PbN3Cl [P21/m], S substituting for Cl, 1 in 6 / r2SCAN meta-GGA / a: 5.411 Å / b-axis length: 4.226 Å / lattice constant c: 7.689 Å / average bond length at the dopant site (16 nearest neighbors): 3.280 Å / change in cell volume per atom: 0.606 %
Zn$_{4}$S$_{3}$Se [P6$_{3}$mc, No. 186], Sb$_{\mathrm{Se}}$ defect, 1 of 6 replaced / r2SCAN meta-GGA / a: 3.859 Å / lattice constant c: 25.47 Å / average bond length at the dopant site (4 nearest neighbors): 2.538 Å / change in cell volume per atom: 0.972 %
tetragonal perovskite SnTiO3 [P4mm] / rVV10 / a: 3.841 Å / lattice constant c: 4.641 Å
Cd2HgTe3 [P3m1], P substituting for Te (next to 3 Cd and 1 Hg), 1 in 12 / r2SCAN meta-GGA / a: 4.582 Å / lattice constant c: 11.32 Å / average bond length at the dopant site (4 nearest neighbors): 2.509 Å / change in cell volume per atom: -2.983 %
TiSnS$_{2}$Se$_{2}$ [P$\bar{3}$m1, No. 164], Nb$_{\mathrm{Ti}}$ defect, 1 of 4 replaced / r2SCAN+D3(BJ) / a: 3.636 Å / lattice constant c: 11.94 Å / average bond length at the dopant site (6 nearest neighbors): 2.506 Å / change in cell volume per atom: 0.180 %
AcNaPb₂S₄ [I4/mmm, tetragonal], Cd_Na defect, 1 in 4 / r2SCAN meta-GGA / a: 5.988 Å / lattice constant c: 11.95 Å / average bond length at the dopant site (6 nearest neighbors): 2.876 Å / change in cell volume per atom: -0.191 %
Sc$_{4}$RuCo [I422, No. 97] / r2SCAN meta-GGA / a: 6.311 Å / lattice constant c: 5.775 Å
SnGe$_{5}$SeTe$_{5}$ [P1, No. 1], Ga$_{\mathrm{Sn}}$ defect, 1 of 4 replaced / DFT (PBEsol) / a: 4.144 Å / b-axis length: 7.235 Å / lattice constant c: 11.22 Å / average bond length at the dopant site (6 nearest neighbors): 2.980 Å / change in cell volume per atom: -1.454 %
Mg$_{2}$Zn$_{6}$S$_{7}$Se [Pm, No. 6], P$_{\mathrm{S}}$ defect (site 1 of 7), 1 of 14 replaced / r2SCAN meta-GGA / a: 6.674 Å / b-axis length: 3.880 Å / lattice constant c: 12.82 Å / average bond length at the dopant site (4 nearest neighbors): 2.381 Å / change in cell volume per atom: 0.183 %
weissbergite (TlSbS2) [P-1] / HSE06 hybrid DFT / a: 6.293 Å / b-axis length: 6.593 Å / lattice constant c: 11.87 Å / density ρ: 5.637 g cm⁻³ / mean nearest-neighbour (NN) spacing: 2.586 Å / minimum atomic pair distance r$_{min}$: 2.403 Å; vs measured: a = 6.123, b = 6.293, c = 11.838 Å (on the paper's own axes), density = 5.79 g/cm³ (weissbergite)
D022 TaAl3 [I4/mmm, No. 139], substitutional Bi on the Al site (site 1 of 2), 1 in 27 / r2SCAN meta-GGA / a: 3.868 Å / lattice constant c: 8.553 Å / average bond length at the dopant site (12 nearest neighbors): 2.908 Å / change in cell volume per atom: 2.286 %
Ag$_{3}$PSe$_{4}$ [Pmn2$_{1}$, No. 31] / DFT (PBEsol) / a: 7.838 Å / b-axis length: 7.266 Å / lattice constant c: 6.539 Å
Hf$_{3}$Sn$_{2}$S$_{7}$Se$_{3}$ [P3m1, No. 156], Te$_{\mathrm{Se}}$ defect (site 1 of 3), 1 of 9 replaced / r2SCAN+D3(BJ) / a: 3.698 Å / lattice constant c: 30.24 Å / average bond length at the dopant site (3 nearest neighbors): 2.849 Å / change in cell volume per atom: 1.023 %
γ-tellurium dioxide, H$_{\mathrm{O}}$ defect (next to 1 Te), 1 of 16 replaced / HSE06 hybrid DFT / a: 4.475 Å / b-axis length: 4.928 Å / lattice constant c: 8.935 Å / mean dopant–nearest-neighbour distance: 1.958 Å / change in cell volume per atom: 1.140 %
Y$_{6}$TaO$_{12}$ [R$\bar{3}$, No. 148], S$_{\mathrm{O}}$ defect (next to 4 Y), doped with 4.17% sulfur / r2SCAN meta-GGA / a: 9.835 Å / lattice constant c: 9.373 Å / change in cell volume per atom: 2.478 %
La$_{2}$Pd$_{4}$As$_{3}$Te [P$\bar{4}$m2, No. 115] / r2SCAN meta-GGA / a: 4.485 Å / lattice constant c: 10.32 Å
β1-Cu$_{3}$Al [Fm$\bar{3}$m, No. 225], Zn$_{\mathrm{Cu}}$ defect (next to 8 Cu), doped with 8.33% zinc / r2SCAN meta-GGA / a: 5.804 Å / average bond length at the dopant site (8 nearest neighbors): 2.526 Å / change in cell volume per atom: 1.131 %
MgZnSi2O6 [C2/c], In substituting for Zn, 1 in 4 / r2SCAN meta-GGA / a: 9.721 Å / b-axis length: 9.104 Å / lattice constant c: 5.297 Å / average bond length at the dopant site (4 nearest neighbors): 2.228 Å / change in cell volume per atom: 1.419 %
K$_{2}$SrZn$_{2}$S$_{4}$ [C2/m, No. 12] / HSE06 hybrid DFT / a: 15.82 Å / b-axis length: 4.041 Å / lattice constant c: 8.013 Å / density ρ: 3.015 g cm⁻³ / mean nearest-neighbour (NN) spacing: 2.615 Å / conventional-cell β: 114.0 deg
MgZnS2 [Pmn21], Al substituting for Zn, 1 in 16 / r2SCAN meta-GGA / a: 3.945 Å / b-axis length: 6.792 Å / lattice constant c: 6.324 Å / average bond length at the dopant site (4 nearest neighbors): 2.298 Å / change in cell volume per atom: 0.403 %
Y$_{2}$Ni$_{4}$AuAs$_{3}$ [P$\bar{4}$m2, No. 115] / r2SCAN meta-GGA / a: 4.074 Å / lattice constant c: 9.740 Å
Ta$_{2}$WAl [P4/mmm, No. 123], Ge$_{\mathrm{Al}}$ defect, 1 of 8 replaced / r2SCAN meta-GGA / a: 3.342 Å / lattice constant c: 6.000 Å / average bond length at the dopant site (14 nearest neighbors): 2.989 Å / change in cell volume per atom: -0.163 %
Li$_{2}$LaAlO$_{4}$ [I$\bar{4}$2m, No. 121] / r2SCAN meta-GGA / a: 5.196 Å / lattice constant c: 6.658 Å
Hf$_{4}$Zr$_{3}$CN$_{6}$ [Cm, No. 8], O$_{\mathrm{N}}$ defect (site 6 of 6), 1 of 18 replaced / r2SCAN meta-GGA / a: 5.597 Å / b-axis length: 3.233 Å / lattice constant c: 18.59 Å / average bond length at the dopant site (6 nearest neighbors): 2.374 Å / change in cell volume per atom: 0.122 %
GeSi$_{11}$ [P31m, No. 157], Al$_{\mathrm{Si}}$ defect (site 5 of 5), 1 of 66 replaced / r2SCAN meta-GGA / a: 6.663 Å / lattice constant c: 6.373 Å / average bond length at the dopant site (4 nearest neighbors): 2.428 Å / change in cell volume per atom: 0.295 %
La$_{2}$Rh$_{3}$CuGa$_{4}$ [P$\bar{4}$m2, No. 115] / r2SCAN meta-GGA / a: 4.306 Å / lattice constant c: 10.12 Å
Ag$_{2}$SnSe$_{3}$ [Imm2, No. 44] / r2SCAN meta-GGA / a: 4.249 Å / b-axis length: 12.72 Å / lattice constant c: 6.177 Å / density ρ: 5.681 g cm⁻³ / mean nearest-neighbour (NN) spacing: 2.577 Å / minimum atomic pair distance r$_{min}$: 2.516 Å; vs measured: Ag2SnSe3 (cubic): density = 7.05 g/cm³ (synthesized at 6.5 GPa and 1000 C, X-ray density)
CoPd$_{2}$Cu$_{3}$Sn$_{2}$ [Pmmm, No. 47] / DFT (PBEsol) / a: 3.830 Å / b-axis length: 3.829 Å / lattice constant c: 7.715 Å / density ρ: 10.27 g cm⁻³ / mean nearest-neighbour (NN) spacing: 2.700 Å / average distance d$_{avg}$ from Co to the 12 nearest atoms: 2.713 Å
tungsten diarsenide [C2/m, No. 12], Nb$_{\mathrm{W}}$ defect, 1 of 12 replaced / r2SCAN meta-GGA / a: 9.099 Å / b-axis length: 3.358 Å / lattice constant c: 7.710 Å / average bond length at the dopant site (11 nearest neighbors): 2.828 Å / change in cell volume per atom: 0.537 %
La$_{3}$NiCu$_{3}$ [P$\bar{1}$, No. 2] / r2SCAN meta-GGA / a: 4.011 Å / b-axis length: 5.729 Å / lattice constant c: 14.92 Å
Hf$_{2}$Fe$_{2}$Zn [P4/mbm, No. 127] / DFT (PBEsol) / a: 6.347 Å / lattice constant c: 3.762 Å
ScTi$_{2}$Ru$_{3}$ [P4/mmm, No. 123], Pt$_{\mathrm{Ru}}$ defect (next to 6 Ru and 8 Ti), 1 of 12 replaced / r2SCAN meta-GGA / a: 3.106 Å / lattice constant c: 9.418 Å / average bond length at the dopant site (14 nearest neighbors): 2.875 Å / change in cell volume per atom: 0.828 %